Calculated properties

Q: What does RPBE give for Al₂MnO₄ spinel in Fd3̄m (remark: in its own antiferromagnetic order)?
A: The net spin moment is 0.00 μB per atom.

Q: What does RPBE give for brown phase BaCuNd₂O₅ (remark: in its own antiferromagnetic order; 4f moments left out)?
A: The net spin moment is 0.00 μB per atom.

Task: estimate the r2SCAN0 result for rhombohedral Ni₃O₆Te in R3 (remark: in its own antiferromagnetic order).
Answer: net spin moment 0.00 μB per atom

Task: estimate the vdW-DF2 result for B2 IrSc in Pm3̄m.
Answer: net spin moment 0.00 μB per atom

Q: What does r2SCAN+D4 give for corundum-type O₃V₂ in R3̄c (remark: in its own antiferromagnetic order)?
A: The net spin moment is 0.00 μB per atom.

Task: estimate the PBE+U result for orthorhombic O₁₈Se₅Sr₂V₃ in Pnma (remark: in its own antiferromagnetic order).
Answer: net spin moment 0.00 μB per atom

Q: What does SCAN give for cubic B₆Yb in Pm3̄m?
A: The net spin moment is 0.00 μB per atom.

Q: What does vdW-DF-cx give for monoclinic KO₈W₂Yb?
A: The net spin moment is 0.08 μB per atom.

Task: estimate the HSE06+D3 result for 1T-Se₂V (remark: in its own antiferromagnetic order).
Answer: net spin moment 0.00 μB per atom

Task: estimate the DFT-PBE result for Heusler Co₂GaTi.
Answer: net spin moment 0.25 μB per atom
In experiments on it, the saturation moment per atom is 0.188 μB (at 4.2 or 5 K).

Q: What does revTPSS give for tetragonal Si₂Th₃ in P4/mbm?
A: The net spin moment is 0.00 μB per atom.

Q: What does PBE+U give for CoP in Pnma?
A: The net spin moment is 0.17 μB per atom.

Q: What does DFT-r2SCAN give for tetragonal AsFe₂ in P4/nmm?
A: The net spin moment is 1.84 μB per atom.

Q: What does DFT-HSE06 give for kagome metal Bi₅CsTi₃?
A: The net spin moment is 0.03 μB per atom.

Q: What does rVV10 give for ilmenite FeTiO3 in R-3?
A: The net spin moment is 0.80 μB per atom.

Task: estimate the r2SCANh result for K2EuSiSe5 in P21/c.
Answer: net spin moment 0.78 μB per atom

Task: estimate the DFT-PBE result for orthorhombic Ba₂GdInTe₅ in Cmc2₁ (remark: in its own antiferromagnetic order).
Answer: net spin moment 0.00 μB per atom

Task: estimate the revTPSS result for Mn₂Sc Laves phase (remark: in its own antiferromagnetic order).
Answer: net spin moment 0.00 μB per atom

Task: estimate the MS2 result for Ni3S4 in Fd-3m.
Answer: net spin moment 0.00 μB per atom

Q: What does PBE+D3 give for orthorhombic Ba₂GdInSe₅ in Cmc2₁ (remark: in its own antiferromagnetic order)?
A: The net spin moment is 0.00 μB per atom.

Q: What does r2SCAN+D3 give for Yb2Ni12P7 in P-6?
A: The net spin moment is 0.00 μB per atom.

Task: estimate the RPBE result for monoclinic K₆P₅S₂₀Yb₃ in C2/c.
Answer: net spin moment 0.09 μB per atom

Q: What does r2SCAN0 give for trigonal Cl₂Cu₃H₆MgO₆ in P3̄m1?
A: The net spin moment is 0.17 μB per atom.

Q: What does DFT-r2SCAN give for cubic Eu in Im3̄m (remark: in its own antiferromagnetic order)?
A: The net spin moment is 0.00 μB per atom.

Q: What does B3LYP give for MgNi3C in Pm-3m?
A: The net spin moment is 0.07 μB per atom.

Q: What does r2SCAN+D4 give for trigonal Cr₂N in P3̄1m (remark: in its own antiferromagnetic order)?
A: The net spin moment is 0.00 μB per atom.

Task: estimate the r2SCAN+D3 result for tetragonal CeRu₂Si₂ in I4/mmm.
Answer: net spin moment 0.19 μB per atom

Task: estimate the revPBE result for monoclinic O₁₃V₆ in C2/m.
Answer: net spin moment 0.21 μB per atom

Q: What does optB88-vdW give for D03-ordered AlFe₃?
A: The net spin moment is 1.47 μB per atom.
When it is measured, the saturation moment per atom is 1.3 μB.

Q: What does BEEF-vdW give for tetragonal FeTe in P4/nmm (remark: in its own antiferromagnetic order)?
A: The net spin moment is 0.00 μB per atom.

Q: What does SCAN give for calcite-type BO₃V?
A: The net spin moment is 0.40 μB per atom.
Measurements on it find a saturation moment per atom of 0.362 μB (single crystal, static magnetisation).

Task: estimate the DFT-HSE06 result for spinel MnCr2S4 in Fd-3m.
Answer: net spin moment 1.57 μB per atom
Experiment gives it a saturation moment per atom of 0.171 μB (spinel, canted Yafet-Kittel spin structure).